{"formula": "HfTi3W2Al2", "sg": "Pn-3m", "xc": "PBEsol", "ΔHf [eV/atom]": -0.19}
{"formula": "Sr2PH", "sg": "P21/c", "xc": "r²SCAN+rVV10", "modulus of rigidity [GPa]": 27, "Young modulus [GPa]": 65}
{"formula": "Ca2YC6", "sg": "C2/m", "xc": "r2SCAN", "energy width ΔE of the transparent range above the lowest plasmon resonance [eV]": 1.38, "spectral width of the hyperbolic region [eV]": 0.74, "C* (CIE L*C*h)": 41, "perceptual lightness L*": 41, "red–green coordinate a*": 34, "CIELAB b*": 23}
{"formula": "Nd7Th", "sg": "Fm-3m", "xc": "linear response in r²SCAN", "EPC constant λ": 1.11}
{"formula": "BiTaS2", "sg": "P63/mmc", "case": "start: r²SCAN", "xc": "G₀W₀@r²SCAN", "G0W0 quasiparticle lifetime of electrons 2 eV above the Fermi level [fs]": 5.2, "λ_IMFP of electrons at an energy of 2 eV (G0W0) [nm]": 4.8, "τh at 2 eV (G₀W₀) [fs]": 8.5, "G0W0 hole inelastic mean free path at 2 eV [nm]": 4.3, "λ_IMFP of electrons at an energy of 5 eV (G0W0) [nm]": 0.8}
{"formula": "MgAu2O4", "sg": "I41/a", "case": "(211) facet", "xc": "r2SCAN", "remark": "may be polar", "surface energy per unit area [J m⁻²]": 1.29}
{"formula": "Y3Pd7Au2", "sg": "P4/mmm", "xc": "r²SCAN+rVV10", "modulus of rigidity [GPa]": 67, "Young modulus [GPa]": 175}
{"formula": "CaNiCuP2", "sg": "I-4m2", "xc": "phonons alone in PBEsol, at 300 K", "electron mean free path at 300 K [nm]": 15.0}
{"formula": "B8 BaO", "xc": "HSE06", "highest zone-centre vibrational wavenumber from HSE06, excluding the LO shift [cm-1]": 436, "IR intensity of the strongest mode (HSE06) [km/mol per formula unit]": 823, "volume-normalised total infrared band strength at the HSE06 level [km/mol per Å³]": 33.49, "HSE06-calculated ratio of the strongest infrared line's strength to the summed strength of all lines [%]": 60, "wavenumber of the most intense infrared band calculated with HSE06 [cm-1]": 198, "expt.": "BaO (Fm-3m): highest zone-centre phonon 146 cm⁻¹ (infrared TO mode)"}
{"formula": "Sr8Sb4SeS", "sg": "I-4", "case": "(100) facet", "xc": "r²SCAN+rVV10", "surface energy per unit area [J m⁻²]": 0.62}
{"formula": "Rb3As9P2", "sg": "Pbcn", "xc": "r²SCAN+rVV10", "ΔHf [eV/atom]": -0.34}
{"formula": "Sm4Si2O7Te3", "sg": "I41/amd", "xc": "r²SCANh", "low-frequency dielectric constant": 18.3}
{"formula": "V6ON5", "sg": "P-62m", "xc": "PBEsol", "volume [Å³ per atom]": 8.4}
{"formula": "La2HAsO2", "sg": "Cmcm", "xc": "r²SCAN+D4 with the gap of HSE06, with independent particles", "extinction coefficient k of the film at 193 nm": 1.29, "193 nm refractive index (RI) of the film": 2.54}
{"formula": "Y6IrO12", "sg": "R-3", "xc": "Boltzmann equation in r²SCAN", "remark": "without scattering by spins", "max/min LTC anisotropy at 300 K (DFT-r2SCAN + BTE)": 1.26, "smallest principal value of the lattice thermal conductivity tensor at 300 K from the Boltzmann transport equation with r²SCAN [W/m-K]": 5.06, "average lattice thermal conductivity at 300 K (r2SCAN) [W/m-K]": 5.49}
{"formula": "ordered SnSe0.75S0.25", "sg": "Pm", "xc": "r²SCAN+rVV10", "ρ [g/cc]": 5.81, "ΔE vs. competing phases [meV/atom]": 3, "cohesive energy (E_coh) [eV/atom]": 3.62}
{"formula": "YTe3", "sg": "Cmcm", "xc": "r²SCAN+rVV10", "net magnetic moment μ [μB per atom]": 0.00}
{"formula": "Mg2Al2S5", "sg": "P-3m1", "xc": "G₀W₀@r²SCAN", "computed Eg^dir (G0W0+SOC) [eV]": 3.98, "computed difference between the direct and fundamental band gaps (G0W0+SOC) [eV]": 0.14}
{"formula": "FeAl3N4", "sg": "P63mc", "xc": "PBEsol", "ρ [g/cc]": 3.74, "ΔE vs. competing phases [meV/atom]": 201}
{"formula": "Ti2Nb5B", "sg": "Cmcm", "xc": "r2SCAN", "ΔHf [eV/atom]": -0.17}
{"formula": "RhGa3", "sg": "P42/mnm", "xc": "r2SCAN", "ρ [g/cc]": 7.50, "ΔE vs. competing phases [meV/atom]": 16, "cohesive energy (E_coh) [eV/atom]": 3.92, "density of states at the Fermi level [per eV per atom]": 0.16}
{"formula": "CuAuAl2Te4", "sg": "I-42m", "xc": "r²SCAN+rVV10", "compression modulus [GPa]": 59}
{"formula": "InBP2", "sg": "I-42d", "case": "temperature: 300, bands: hse06, carriers: holes, doping: 19", "xc": "AMSET without the carriers' screening of phonons (r²SCAN's bands fitted to HSE06's, with spin-orbit coupling)", "AMSET thermopower at 300 K for 10¹⁹ cm⁻³ hole doping [μV/K]": 279}
{"formula": "HfTaSi", "sg": "P4/nmm", "xc": "r2SCAN", "volume [Å³ per atom]": 17.7}